First-principles data

| Formula | Space group | System | Method | Volume [Å³/atom] | lab value |
|---|---|---|---|---|---|
| Lu2AgTl | Fm-3m | at 1.5 GPa | DFT-PBEsol | 22.7 | - |
| TaCo6Ge6 | P6/mmm | - | DFT (LDA) | 12.3 | - |
| ScAlSb2 | P4/mmm | - | DFT-PBEsol | 24.2 | - |
| GaAlO3 | Cm | - | PW91 | 10.5 | - |
| ZnCuCo4S8 | F-43m | - | DFT-PBE | 15.6 | - |
| PtPdSe4 | P21/c | at 1.5 GPa | rev-vdW-DF2 | 20.6 | - |
| WPtS4 | P2/m | at 1 GPa | vdW-DF-cx | 17.9 | - |
| orthorhombic CaBr2 | - | - | DFT-PBEsol | 32.0 | volume = 32.74 Å³/atom (diffraction) |
| Ni3Ag3GaBi | Pmm2 | at 10 GPa | DFT-PBEsol | 14.3 | - |
| ordered InAs0.5Sb0.5 | Pmm2 | - | SevenNet-0+D3(BJ) (machine-learned potential) | 31.6 | - |
| Ga2O3 | R-3 | +2.4% uniaxial strain parallel to [0001] | SevenNet-0 (machine-learned potential) | 10.7 | unstrained Ga2O3 (C2/m): volume = 10.44 Å³/atom (273 K, diffraction) |
| Pt2Ni5 | R-3m | spin-unpolarized | DFT-PBEsol | 12.0 | - |
| Hg3S2Se | P3m1 | at 3 GPa | PET-MAD-S 1.6 (machine-learned potential) | 25.9 | - |
| ordered Sn0.25Si0.25Ge0.5 | R3m | - | PET-MAD-S 1.6 (machine-learned potential) | 25.0 | - |
| berthierite (FeSb2S4) | - | -1.2% equibiaxial strain in (001) | PET-OMAD-S (machine-learned potential) | 18.8 | unstrained FeSb2S4 (Pnma): volume = 21.65 Å³/atom (diffraction) |
| Rb2SbBr6 | Fm-3m | -1% equibiaxial strain in (001) | MACE-MPA-0 (machine-learned potential) | 37.3 | unstrained Rb2SbBr6 (I41/amd): volume = 34.54 Å³/atom (diffraction) |
| MgAuGa | P-62m | +1% equibiaxial strain in (11-20) | DFT-PBEsol | 17.6 | unstrained MgAuGa (P-62m): volume = 17.62 Å³/atom (296 K, diffraction) |
| ordered Ga0.5Al0.5P | R3m | - | DFT-PBE | 20.9 | - |
| CoNiGeSi | Pmmm | at 9 GPa | MACE-MPA-0 (machine-learned potential) | 11.2 | - |
| Au2NiAg | F-43m | - | DFT (LDA) | 15.0 | - |
| YF3 | P-3m1 | at 12 GPa | PET-OMat-S+D3(BJ) (machine-learned potential) | 13.1 | YF3 (Pnma) at ambient pressure: volume = 11.95 Å³/atom (diffraction) |
| TiGeO4 | P21/c | -1.5% uniaxial strain parallel to [100] | rev-vdW-DF2 | 10.2 | - |
| R8 Si | - | +1% uniaxial strain parallel to [0001] | SCC-DFTB (tight binding) | 18.3 | unstrained Si (Fd-3m): volume = 20.02 Å³/atom (diffraction) |
| Ge2Si | P3m1 | +2% uniaxial strain parallel to [11-20] | GFN1-xTB (tight binding) | 23.7 | - |